LiBiTi2O6 (P4mm) by SevenNet-0 (machine-learned potential) => lowest zone-center optical phonon frequency (negative if imaginary) -30.70 cm-1
GaAl2N3 (Imm2), -0.75% uniaxial strain along [001] by DFT (PBEsol) => lowest zone-center optical phonon frequency (negative if imaginary) 212.8 cm-1, relative permittivity ε_r (electronic contribution, averaged over directions) 4.981, orientationally averaged refractive index in the long-wavelength limit 2.232 [measured: GaAl2N3 (alloy, P63mc): refractive index = 2.174 (film, in the basal plane, prism coupling at 632.8 nm)]
HI₂Rb (I4/mcm) by r2SCAN meta-GGA => lowest zone-center optical phonon frequency (negative if imaginary) 23.13 cm-1, relative permittivity ε_r (electronic contribution, averaged over directions) 3.178, orientationally averaged refractive index in the long-wavelength limit 1.783, double refraction (n_e − n_o) -0.246
As₂BaCrNi (I4̄m2), +1.2% equibiaxial strain in (100) by DFT (PBEsol) => lowest zone-center optical phonon frequency (negative if imaginary) 84.83 cm-1
Ni2AuAg (Fm-3m) by MACE-MPA-0 (machine-learned potential) => lowest zone-center optical phonon frequency (negative if imaginary) 115.0 cm-1
Ge3Sn3C2 (R3m) by MACE-MPA-0 (machine-learned potential) => lowest zone-center optical phonon frequency (negative if imaginary) 27.54 cm-1
L12 CrNi3 (Pm-3m) by HSE06 hybrid DFT (remark: doubtful) => lowest zone-center optical phonon frequency (negative if imaginary) 205.7 cm-1
Br₆SrTh (C2/m) by rVV10 => lowest zone-center optical phonon frequency (negative if imaginary) 24.52 cm-1